Computed values

DFT-LDA gives a CoAsO₄(110) slab (space group Imma) (6.0 Å thick film) a calculated band gap of 0.47 eV.

DFT (PBEsol) gives MnRhPtAl (space group F-43m) a density of states within about 0.2 eV of the Fermi level of 0.500 states/eV per atom, a mean Fermi velocity of 4.431 10⁵ m/s, a spin polarisation near the Fermi level of -15.33 % and a largest spin moment on one atom of 3.643 μB.

DFT (PBEsol) gives B₂CS (space group I-42d) a mean electron mass of 0.35 m_e.

r2SCAN meta-GGA predicts that the (11-20) surface of Hg2Zn3SeTe4 (space group R3m) (6.5 Å film) has a surface energy of 0.26 J/m2.

MACE-MPA-0 (machine-learned potential) predicts that Ti₂Ru₃Ga (space group P-3m1) has a lowest optical phonon at the zone centre (negative if imaginary) of 106.7 cm⁻¹.

DFT (PBEsol) predicts that a Li₂HCl(11-20) slab (space group R-3m) (15.0 Å thick film) has an ionization energy of 5.43 eV.

DFT (PBEsol) gives a magnesium atom occupying a zinc lattice site in LiNbO3-type ZnSnO₃ (1 in every 8 substituted) a substitution energy of -2.76 eV.

DFT-LDA predicts that a gallium atom occupying a copper lattice site in CuCr₂Se₄ (space group I4₁/amd) (1 in every 4 substituted) has a density of states within about 0.4 eV of the Fermi level of 0.290 states/eV per atom, a spin polarisation near the Fermi level of 70.73 %, a net spin moment of the cell of 22.08 μB and a largest spin moment on one atom of 3.148 μB.

AM05+U gives BaSrCuSi₂O₇ (space group P2₁) (remark: doubtful: it includes the strain energy of another functional's geometry) an energy of mixing from Ba2CuSi2O7 and Sr2CuSi2O7 in the P-421m structure of 0.108 meV/atom.

HSE06+D3(BJ) predicts that a sheet of HfZrTaS6 (space group P312) (1 layer) (remark: doubtful: it includes the strain energy of another functional's geometry) has an energy of formation of -1.47 eV/atom.

HSE06 hybrid DFT predicts that a Cu₂SnS₃(010) slab (space group Fdd2) (17.1 Å thick film) has an ionization energy of 5.56 eV. Experimentally, Cu2SnS3 (Cc) has an ionisation energy of 5.18 eV (powder, photoemission yield spectroscopy).

HSE06 hybrid DFT gives a (10-10)-oriented slab of Hf₆Sn₂Ge (with a thickness of about 13 Å, orientation given in the ordered crystal's own axes) a work function of 3.99 eV.

GW (G₀W₀@r2SCAN) gives a two-dimensional crystal of CdGeBr₄ (space group C2/m) (1-layer-thick film) a calculated band gap of 4.89 eV.

r2SCAN+SOC gives a neutral titanium monovacancy in ZrTi₂V₃C₆ (space group P-1) (24-atom supercell) a density of states within about 0.4 eV of the Fermi level of 0.319 states/eV per atom.

HSE06 hybrid DFT predicts that LaRh₂PtB (space group P4/mmm) has a density of states within about 0.4 eV of the Fermi level of 0.148 states/eV per atom.

HISS gives Hf₂AgS₄ (space group Fd-3m) a density of states within about 0.4 eV of the Fermi level of 0.332 states/eV per atom, a shear modulus (Hill average) of 22.33 GPa, a Young's modulus (Hill average) of 61.65 GPa, an elastic constant C11 of 107.9 GPa, an elastic constant C12 of 75.11 GPa and an elastic constant C44 of 27.44 GPa.